Simulation summary

Formula  Symmetry  System  Theory  Remark  Result  experiment
SnSi₃ (tin silicide)  Cm, monoclinic  biaxially strained by +3% in the (001) plane, cell otherwise fixed  GGA-PBEsol  without LO-TO splitting  highest optical phonon frequency at Γ 448 1/cm  -
RbBrF₂  P6₃/mmc, hexagonal  -  PET-MAD-S 1.6 (machine-learned potential)  without LO-TO splitting  highest optical phonon frequency at Γ 495 1/cm  -
Ba₂LuFeO₆ (barium lutetium iron oxide)  Fm-3m, cubic  -  r²SCAN  not the ground state; doubtful  hole effective mass (harmonic mean over directions) 1.955 mₑ  -
Mo-Pt-Zn compound MoPt₂Zn  P4/mmm, tetragonal  -  HSE  without LO-TO splitting  highest optical phonon frequency at Γ 232 1/cm  -
Al₄P₃As  P-4m2, tetragonal  -  GFN1-xTB (tight binding)  -  bulk modulus B0 70 GPa  -
Mg2SeTe  R-3m  at 4 GPa  LDA  -  atomic volume 21 Å³ per atom  -
ScZrN (scandium zirconium nitride)  P-6m2, hexagonal  (11-20)-plane biaxial strain: -1.5%  r²SCAN  -  density of states within about 0.2 eV of the Fermi energy 0.329 states/eV per atom; strain energy 6.314 meV/atom; direction-averaged in-plane stress σip (positive for tension) -4.335 GPa  -
chalcopyrite magnesium silicon arsenide  -  (001)-plane biaxial strain: +1.5%  B3PW91  -  atomic volume 24 Å³ per atom  -
MgCd2Zn3S6  P3m1  -  HSE  -  theoretical energy band gap 2.7 eV  -
Ta-Ru compound Ta₃Ru  Fm-3m, cubic  -  PBEsol+DMFT  -  long-time d-shell moment in the paramagnet (maximum over sites) 0.078 μ_B; maximum instantaneous local moment of a d shell 1.539 μ_B; quasiparticle mass enhancement 1.036  -
1T-tantalum(IV) selenide  -  uniaxially strained by -0.8% along [11-20]  HSE06+D3(BJ)  -  theoretical energy band gap 0.0 eV  unstrained TaSe2 (P63/mmc): band gap = 0 eV (a metal, no gap)
HfV₂C (hafnium vanadium carbide)  Cmmm, orthorhombic  -  MACE-MPA-0 (machine-learned potential)  -  lowest Γ-point phonon frequency excluding acoustic modes (imaginary reported as negative) 105.1 1/cm  -
HfSnS₂Se₂  Imm2, orthorhombic  -  PET-OMAD-S (machine-learned potential)  -  formation energy per atom -0.9 eV atom⁻¹  -
Si5GeP6  Cm  -  r2SCAN+D3(BJ)  -  formation energy per atom -0.1 eV atom⁻¹  -
Si₅GeSn₄  R3m, rhombohedral  under an applied pressure of 1 GPa  rev-vdW-DF2  -  density of states within about 0.2 eV of the Fermi energy 0.029 states/eV per atom  -
Sr-Ca compound Sr₂Ca  I4/mmm, tetragonal  -  HSE  -  theoretical energy band gap 0.0 eV  -
Sr-Mg-Pt-Al compound SrMgPt₂Al  I-4m2, tetragonal  -  LDA  -  density of states within about 0.2 eV of the Fermi energy 0.405 states/eV per atom  -
Nb-Mo-Al compound Nb₂MoAl  P4₂/mmc, tetragonal  -  PET-OMAD-S (machine-learned potential)  -  elastic modulus C44 62.03 GPa; Poisson's ratio νH in the Hill approximation 0.307; polycrystalline P-wave velocity 5.766 km/s; transverse wave speed cT in a polycrystalline solid 3.042 km/s; θD^el 400.0 K  -
Hf-Ti-Mn compound HfTi₄Mn  C2/m, monoclinic  biaxially strained by -3.6% in the (001) plane, cell otherwise fixed  r²SCAN  without LO-TO splitting  highest optical phonon frequency at Γ 330 1/cm  -
Na₂TiO₃ (sodium titanium oxide)  Imm2, orthorhombic  -  GGA-PBEsol  -  formation energy per atom -2.5 eV atom⁻¹  Na2TiO3 (phase not stated): formation enthalpy = -1591.2 kJ/mol, or -2.7486 eV/atom (298 K)
NbMoSi₄C₆  P3m1, trigonal  -  MACE-MPA-0 (machine-learned potential)  -  formation energy per atom 0.0 eV atom⁻¹  -
Ca-Zn-Al-Sn compound Ca₃ZnAl₃Sn₂  P-62m, hexagonal  -  GGA-PBEsol  -  density of states within about 0.2 eV of the Fermi energy 0.363 states/eV per atom; arithmetic mean of the Voigt and Reuss shear moduli 36.68 GPa; isotropic Young's modulus in the Voigt–Reuss–Hill (VRH) scheme 89.91 GPa; elastic modulus C11 99.28 GPa; elastic modulus C12 35.74 GPa; elastic modulus C13 33.58 GPa  -
CsGaAsH  P3m1  on the lattice of CsGaPH  M06  -  theoretical energy band gap 2.6 eV  -
Pb₂Zn₂S₃Se  P3m1, trigonal  -  LDA  -  lowest Γ-point phonon frequency excluding acoustic modes (imaginary reported as negative) -27.80 1/cm  -
h-boron nitride  -  uniaxially strained by +1.5% along [1-100], zero transverse strain  GFN1-xTB (tight binding)  without LO-TO splitting  highest optical phonon frequency at Γ 1220 1/cm  unstrained BN (hexagonal layered (h-BN), P63/mmc): highest zone-centre phonon = 1365 cm⁻¹ (powder, Raman spectroscopy)
Na₂TeCl₂Br₄  I4/m, tetragonal  -  HSE  doubtful: it relaxed to a cell whose proportions differ from the given one's by over 8%  lowest Γ-point phonon frequency excluding acoustic modes (imaginary reported as negative) -38.01 1/cm  -
IrGe (iridium germanide)  P4/nmm, tetragonal  at the lattice parameters of NiGe  HSE  -  density of states within about 0.2 eV of the Fermi energy 0.560 states/eV per atom; mean magnitude of the group velocity on the Fermi surface 5.303 10⁵ m/s  -
Hf₃ZrCN₃  P4/mmm, tetragonal  -  MACE-MPA-0 (machine-learned potential)  without LO-TO splitting  highest optical phonon frequency at Γ 476 1/cm  -
CsNaY₂Se₄ (cesium sodium yttrium selenide)  P-6m2, hexagonal  -  PET-OMAD-S (machine-learned potential)  -  elastic modulus C44 15.55 GPa; Poisson's ratio νH in the Hill approximation 0.277; polycrystalline P-wave velocity 3.681 km/s; transverse wave speed cT in a polycrystalline solid 2.043 km/s; θD^el 222.8 K  -
Cd₇S₃SeTe₃  R3m, rhombohedral  -  r²SCAN  -  conduction-band effective mass 0.10 mₑ  -
Pt₅GaP (platinum gallium phosphide)  P4/mmm, tetragonal  uniaxially strained by -3% along [110]  r2SCAN+SOC  -  atomic volume 15 Å³ per atom  -
Mg₃Te₂Se  Immm, orthorhombic  -  r²SCAN  -  atomic volume 24 Å³ per atom  -